Task: estimate the PBE+D3(BJ) result for AlBP₂ in P3m1.
Answer: density 2.955 g/cm³, mean distance to the nearest neighbour 2.116 Å, lattice constant a 3.264 Å, lattice constant c 18.22 Å and mean distance from the P site to its 3 nearest neighbours 2.173 Å

Q: What does GGA-PBEsol give for ordered In₀.₅Ga₀.₅N in P3m1?
A: The shear modulus (Hill average) is 70.45 GPa, the Young's modulus (Hill average) is 183.5 GPa, the elastic constant C11 is 249.8 GPa, the elastic constant C12 is 106.6 GPa and the elastic constant C13 is 93.84 GPa.

Task: estimate the GGA-PBE result for AlNbN₂ in P3̄m1 (biaxially strained by -1.2% in the (0001) plane) (remark: doubtful).
Answer: mean Fermi velocity 4.446 10⁵ m/s

Q: What does revPBE give for WHfTe₈ in P422 (biaxially strained by -0.75% in the (001) plane)?
A: The density of states within about 0.2 eV of the Fermi level is 0.294 states/eV per atom.

Task: estimate the GGA-PBEsol result for CdPb₅Te₆ in C2/m (remark: doubtful: the gap is so narrow that the bands may be inverted).
Answer: mean electron effective mass 0.17 m_e

Q: What does HSE06@PBE give for In₂GeHfO₇ in Cm?
A: The calculated smallest direct gap is 4.152 eV.

Q: What does HSE give for a free-standing 2D crystal of CuBr?
A: The calculated smallest direct gap is 3.262 eV.

Q: What does HSE06@PBE give for a free-standing 2D crystal of SnGeSeTe (uniaxially strained in-plane by +1.6%, normal to a shortest lattice vector, remaining dimensions unchanged) (remark: doubtful: the step to a band edge, which was taken from another method's bands, may not hold here)?
A: The ionization energy is 4.0 eV.

Task: estimate the GGA-PBEsol result for AgCuAl3 in Cm.
Answer: volume 15 Å³/atom

Task: estimate the PET-MAD-S 1.6 (machine-learned potential) result for V₂TaSi₃C₆ in P3m1.
Answer: volume 11 Å³/atom

Q: What does GGA-PBEsol give for ZrSiO4 in I41/amd (+1.5% biaxial strain in the (001) plane)?
A: The volume is 11 Å³/atom.
In the lab, unstrained ZrSiO4 (I41/amd) shows a volume of 10.94 Å³/atom (diffraction).

Q: What does r²SCAN give for ScGaBN₃ in P3m1?
A: The volume is 11 Å³/atom.

Q: What does revPBE+D3(BJ) give for ZnGeN₂ in P3m1?
A: The bulk modulus is 141 GPa.

Task: estimate the GGA-PBEsol result for a free-standing 2D crystal of IrTaTe₄.
Answer: formation energy -0.2 eV/atom

Q: What does rev-vdW-DF2 give for W2Nb2SeTe7 in Pm?
A: The mean distance from the Nb site to its 8 nearest neighbours is 2.824 Å.

Q: What does MACE-MPA-0+D3(BJ) (machine-learned potential) give for TaNb3Sb4 in Fdd2?
A: The volume is 21 Å³/atom.

Q: What does GGA-PBE give for a sheet of WMoS4?
A: The formation energy is -0.9 eV/atom.

Q: What does GGA-PBEsol give for Zn₂Mg₂S₃Se in P1 (P1 ordered phase, 67% dissimilar pairs)?
A: The formation energy is -1.1 eV/atom.

Q: What does MACE-MPA-0 (machine-learned potential) give for Ca3Ga in Fm-3m?
A: The volume is 30 Å³/atom.

Task: estimate the GGA-PBEsol result for NbLiO₃ in Cc (external pressure of 12 GPa).
Answer: density 5.086 g/cm³, mean distance to the nearest neighbour 1.885 Å and shortest distance from Nb to another atom 1.873 Å
As measured, NbLiO3 (R3c) at ambient pressure has a density of 4700 kg/m³ (single crystal, trigonal 3m).

Q: What does PET-OMat-S (machine-learned potential) give for Ti₂Pb₃C₃Sn₂ in P3m1?
A: The volume is 21 Å³/atom.

Q: What does DFT-LDA give for Ga₂CrMn in Fm3̄m?
A: The lattice constant a is 5.823 Å, the density is 8.287 g/cm³ and the mean distance to the nearest neighbour is 2.522 Å.

Task: estimate the GW (G0W0 from PBEsol) result for AlBNP in P3m1 (under biaxial strain of -3% in the (0001) plane, other dimensions fixed).
Answer: calculated smallest direct gap 2.387 eV

Task: estimate the GGA-PBEsol result for B₂NP in R3m (biaxially strained by +2% in the (0001) plane).
Answer: calculated band gap 0.3 eV